RuIrNiAl3 in P4mm / SevenNet-l3i5 (machine-learned potential) / elastic constant C44 57.47 GPa / Poisson's ratio (Hill) 0.363 / polycrystalline longitudinal elastic wave velocity vl 5.543 km s⁻¹ / vt (polycrystal) 2.567 km s⁻¹ / θD from elastic constants 363.9 K
KLaSe2 in P-3m1 / PET-OMAD-S (machine-learned potential) / elastic constant C44 13.11 GPa / Poisson's ratio (Hill) 0.289 / polycrystalline longitudinal elastic wave velocity vl 3.317 km s⁻¹ / vt (polycrystal) 1.807 km s⁻¹ / θD from elastic constants 189.2 K
Mg2LaCu2 in I4/mmm / PET-OMat-S (machine-learned potential) / elastic constant C44 22.88 GPa / Poisson's ratio (Hill) 0.363
Te in P3_121, at 1 GPa / DFT-PBEsol / elastic constant C44 52.34 GPa / Poisson's ratio (Hill) 0.248 / polycrystalline longitudinal elastic wave velocity vl 3.421 km s⁻¹ / vt (polycrystal) 1.980 km s⁻¹ / θD from elastic constants 207.9 K; vs expt.: Te (P3121): C44 = 30.9 GPa (at room temperature, on a single crystal); Te (P3121) at ambient pressure: Debye temperature = 152 K (compiled low-temperature limit); Te (P3221) at ambient pressure: transverse speed of sound = 1.41 km/s (polycrystal, 98% dense, ultrasonic pulse-echo); Te (hexagonal, P3121) at ambient pressure: Poisson's ratio = 0.33, longitudinal speed of sound = 2610 m/s (293 K)
MgAuZn2 in I4/mmm / PET-MAD-S 1.6 (machine-learned potential) / elastic constant C44 28.21 GPa / Poisson's ratio (Hill) 0.368 / polycrystalline longitudinal elastic wave velocity vl 3.465 km s⁻¹ / vt (polycrystal) 1.585 km s⁻¹ / θD from elastic constants 212.0 K
KInSe2 in P-3m1 / PET-OMAD-S (machine-learned potential) / elastic constant C44 19.56 GPa / Poisson's ratio (Hill) 0.278 / polycrystalline longitudinal elastic wave velocity vl 3.656 km s⁻¹ / vt (polycrystal) 2.026 km s⁻¹ / θD from elastic constants 224.4 K
CrCu4In in F-43m / DFT-PBEsol / elastic constant C44 63.66 GPa / maximum atom-resolved spin moment 3.531 Bohr magnetons / Poisson's ratio (Hill) 0.324 / polycrystalline longitudinal elastic wave velocity vl 4.842 km s⁻¹ / vt (polycrystal) 2.469 km s⁻¹ / θD from elastic constants 346.8 K
Ag2InGaO4 in P-3m1 / MACE-MPA-0+D3(BJ) (machine-learned potential) / elastic constant C44 17.04 GPa / Poisson's ratio (Hill) 0.354
Ni2Si3 in P63/mmc / PET-OMAD-S (machine-learned potential) / elastic constant C44 87.95 GPa / Poisson's ratio (Hill) 0.306 / polycrystalline longitudinal elastic wave velocity vl 7.007 km s⁻¹ / vt (polycrystal) 3.705 km s⁻¹ / θD from elastic constants 528.0 K
CdGdPtGe2 in I-4m2 / SevenNet-l3i5 (machine-learned potential) / elastic constant C44 19.27 GPa / Poisson's ratio (Hill) 0.420 / polycrystalline longitudinal elastic wave velocity vl 3.420 km s⁻¹ / vt (polycrystal) 1.268 km s⁻¹ / θD from elastic constants 157.5 K
Fe3Al2Pb in P-3m1 / PET-OMat-S (machine-learned potential) / elastic constant C44 67.84 GPa / Poisson's ratio (Hill) 0.306 / polycrystalline longitudinal elastic wave velocity vl 4.992 km s⁻¹ / vt (polycrystal) 2.639 km s⁻¹ / θD from elastic constants 368.2 K
CuCd2Zn3O6 in R3 / PET-OMat-S (machine-learned potential) / elastic constant C44 18.21 GPa / Poisson's ratio (Hill) 0.396 / polycrystalline longitudinal elastic wave velocity vl 4.841 km s⁻¹ / vt (polycrystal) 2.007 km s⁻¹ / θD from elastic constants 282.6 K